Computed values

Formula, Space group, System, Method, Calculated smallest direct gap [eV], measured
trigonal La3YO6, P3m1, "-3% strain along the [1-100] axis, no transverse cell relaxation", HSE06@PBE, 5.938, -
tetragonal ordered Hf0.5Zr0.5O2, P-4m2, (001) plane strained biaxially by -1%, GW (G0W0 from PBE), 6.093, -
h-BN, P63/mmc, "-3% strain along the [1-100] axis, no transverse cell relaxation", rev-vdW-DF2, 3.647, "BN (hexagonal (layered), P63/mmc): smallest direct gap = 6.42 eV (film, 300 K, photocurrent excitation spectroscopy)"
fluorite-type SiO2, Fm-3m, -, vdW-DF, 2.046, "SiO2 (P42/mnm): optical gap = 8.75 eV (single crystal, 290 K, optical absorption threshold)"
Be2ZnCd3SSe5, P3m1, -, hybrid DFT (HSE06), 1.669, -
monoclinic InCu7O4, C2/m, "+1% strain along the [001] axis, no transverse cell relaxation", DFT (r2SCAN), 0.818, -
trigonal ordered Cd0.5Hg0.5Te, P3m1, -, r2SCAN+rVV10, 0.197, -
tetragonal Ca2HfZrO6, I4/m, -, HSE06@PBE, 5.871, -
rhombohedral Ca2SbF, R-3m, -, HSE06@PBE, 1.429, -
m-ZrO2, -, (001) plane strained biaxially by +1.5%, HSE06@PBE, 5.556, "unstrained ZrO2 (monoclinic, P21/c): smallest direct gap = 5.3 eV (electron energy loss spectroscopy)"
ZrTiO4, Pc, "+1.5% uniaxial strain along [100], other dimensions held", DFT (PBEsol), 2.889, "unstrained ZrTiO4 (alloy, Pbcn): band gap = 3.65 eV (diffuse reflectance at room temperature)"
trigonal YGaAl2N4, P3m1, -2% uniaxial deformation along [0001], DFT (PBE), 2.520, -
H4NF-I, -, sheared by +6.75% between the [1-100] and [0001] axes, GW (G0W0 from PBE), 9.802, -
rhombohedral Al7P2As5, R3m, (0001) plane strained biaxially by +1%, DFT (PBE), 1.841, -
thortveitite-type Zn2V2O7, -, lattice fixed to that of Zn2As2O7, LAK, 2.769, -
rhombohedral ordered Ge0.1Si0.9, R3m, -, hybrid DFT (HSE06), 2.020, -